We ran r2SCAN meta-GGA on ZnO in P4$_{2}$/mmc and found that its theoretical energy gap is 0.00 eV. In experiments on ZnO (hexagonal), the band gap is 3.2 eV (300 K, direct). When Ag16Cu8RhP7Se32 in P1 is calculated with r2SCAN meta-GGA, the theoretical energy gap is 0.55 eV. When CaGd2O4 in Pnma is calculated with HSE06 hybrid DFT, the theoretical energy gap is 5.00 eV. We ran QSGW on Ag$_{2}$MgGeTe$_{4}$ in I$\bar{4}$ and found that its theoretical energy gap is 1.60 eV. When Fe4CoSi in P3m1 is calculated with r2SCAN meta-GGA, the theoretical energy gap is 0.00 eV. When GaAl7O12 in R-3 is calculated with r2SCAN meta-GGA, the theoretical energy gap is 6.36 eV. We ran HSE06 hybrid DFT on Sr$_{5}$Ti$_{2}$N$_{6}$ in P$\bar{1}$ and found that its theoretical energy gap is 2.43 eV. When K$_{3}$TaSe$_{4}$ in I$\bar{4}$3m is calculated with HSE06 hybrid DFT, the theoretical energy gap is 2.81 eV. We ran r2SCAN meta-GGA on CsErMgTe$_{3}$ in Cmcm (remark: 4f levels left out) and found that its theoretical energy gap is 2.13 eV. We ran r2SCAN meta-GGA on Ag$_{2}$SiSe$_{3}$ in Cmc2$_{1}$ and found that its theoretical energy gap is 0.96 eV. We ran DD-r2SCANH with spin-orbit coupling on Sr$_{6}$CdHf(BO$_{3}$)$_{6}$ in R$\bar{3}$ and found that its theoretical energy gap is 7.80 eV. When ordered CaGe$_{0.875}$Si$_{0.125}$O$_{3}$ in P$\bar{1}$ is calculated with r2SCANh, the theoretical energy gap is 3.93 eV. When ordered Ba$_{1.875}$Sr$_{0.125}$Cu$_{2}$O$_{3}$ in Cm is calculated with r2SCANh, the theoretical energy gap is 3.12 eV. When Ba$_{2}$LaAsO$_{6}$ in Fm$\bar{3}$m is calculated with DFT (PBEsol), the theoretical energy gap is 3.87 eV. When K$_{2}$Te$_{2}$ in P6$_{3}$/mmc is calculated with r2SCAN meta-GGA, the theoretical energy gap is 0.96 eV. When Mg$_{3}$SeS$_{2}$ in P$\bar{3}$m1 is calculated with HSEsol, the theoretical energy gap is 2.92 eV. When Gd$_{2}$NBr$_{3}$ in P$\bar{1}$ is calculated with r2SCAN meta-GGA, the theoretical energy gap is 3.28 eV. When BiTiO$_{3}$Br in Pnma is calculated with HSE06 hybrid DFT, the theoretical energy gap is 3.70 eV. When monoclinic ZnAs$_{2}$ is calculated with HSE06 hybrid DFT, the theoretical energy gap is 0.92 eV. Measurements on it find a band gap of 1.05 eV (monoclinic, exciton optical spectroscopy). We ran HSE06 hybrid DFT on KCrO2 in R-3m and found that its theoretical energy gap is 4.79 eV. When NaAlPo$_{2}$ in I4/mcm is calculated with G0W0 with spin-orbit coupling, the theoretical energy gap is 1.40 eV. When Ge$_{7}$OsTe$_{16}$ in I$\bar{4}$ is calculated with HSE06 hybrid DFT, the theoretical energy gap is 0.54 eV. When monoclinic AlNbO4 in C2/m is calculated with DD-RSH-CAM with spin-orbit coupling, the theoretical energy gap is 6.62 eV. When CaGeSe$_{2}$ in R$\bar{3}$m is calculated with DD-RSH-CAM with spin-orbit coupling, the theoretical energy gap is 1.96 eV. When InV3O9 in P21/m is calculated with HSE06 hybrid DFT, the theoretical energy gap is 2.02 eV. When CuHg$_{2}$BS$_{4}$ in I$\bar{4}$ is calculated with HSE06 hybrid DFT, the theoretical energy gap is 1.25 eV. We ran HSEsol on Mg$_{8}$Hg$_{8}$Cd$_{15}$ZnSe$_{32}$ in P$\bar{4}$ and found that its theoretical energy gap is 1.54 eV. We ran HSE06 hybrid DFT on Ba$_{7}$Zn$_{8}$W(CO$_{3}$)$_{8}$F$_{16}$ in P1 and found that its theoretical energy gap is 2.72 eV. We ran DD-r2SCANH on Sc$_{2}$TiO$_{5}$ in Cmc2$_{1}$ and found that its theoretical energy gap is 5.85 eV. We ran r2SCAN meta-GGA on NiPtSi in F$\bar{4}$3m and found that its theoretical energy gap is 0.00 eV. As measured, NiPtSi (P-62m) has a band gap of 0 eV (metallic, no gap). When InAsSe in Pnma is calculated with an optimally tuned hybrid with spin-orbit coupling, the theoretical energy gap is 1.32 eV. When SrPbO$_{2}$ in C2/c is calculated with HSE06 hybrid DFT, the theoretical energy gap is 2.24 eV.